According to HSE03, a (001)-oriented pyrite-type tin(IV) oxide surface (10.2 Å film) has an electron affinity of 6.51 eV. Measurements on SnO2 (P42/mnm) find an electron affinity of 4.8 eV.
At the GGA-PBEsol level, a (110) slab of barium yttrium niobate (Ba<sub>2</sub>YNbO<sub>6</sub>) (space group No. 225) (5.9 Å film) shows an electron affinity of 2.69 eV.
At the GGA-PBEsol level, the (001) surface of Na3AsS4 (space group I-43m) (7.0 Å film) shows an electron affinity of 4.06 eV.
At the revPBE level, a (111)-oriented antifluorite disodium telluride surface (8.2 Å film) shows an electron affinity of 1.63 eV.
According to DFT-LDA, the (11-20) surface of GaAlO3 (space group R3c) (4.9 Å film) has an electron affinity of 5.10 eV.
According to HSE06@PBE, a (10-10) slab of gallium mononitride (GaN) (5.5 Å film) has an electron affinity of 3.47 eV. Measurements on it find an electron affinity of 4.06 eV ((10-10) face, scanning tunnelling spectroscopy in vacuum).
According to r2SCAN+D3(BJ), a two-dimensional structure of ZrSSe (space group No. 12) (2 layers) has an electron affinity of 5.23 eV.
According to rSCAN, the (100) surface of ZrSe2 (space group Pca21) (10.0 Å film) has an electron affinity of 3.24 eV. In the lab, ZrSe2 (P-3m1) shows an electron affinity of 5.02 eV ((001) face, photoemission threshold minus known band gap).
According to LAK, a (010) slab of ditantalum pentoxide (Ta<sub>2</sub>O<sub>5</sub>) (space group No. 65) (13.0 Å film) has an electron affinity of 4.32 eV. Experimentally, Ta2O5 (phase not stated) has an electron affinity of 3.2 eV.
At the HSE level, a two-dimensional structure of CdPSe<sub>3</sub> (space group No. 148) (1 layer) shows an electron affinity of 3.87 eV.
According to PBE+D3, a (100)-oriented Ba<sub>2</sub>CdAs<sub>2</sub> surface (space group No. 36) (9.1 Å film) has an electron affinity of 2.86 eV.
According to PBE+D3(BJ), a (110) slab of gallium monophosphide (GaP) (7.8 Å film) has an electron affinity of 4.11 eV. As measured, it has an electron affinity of 3.74 eV ((110) face, photoemission ionisation energy less the band gap).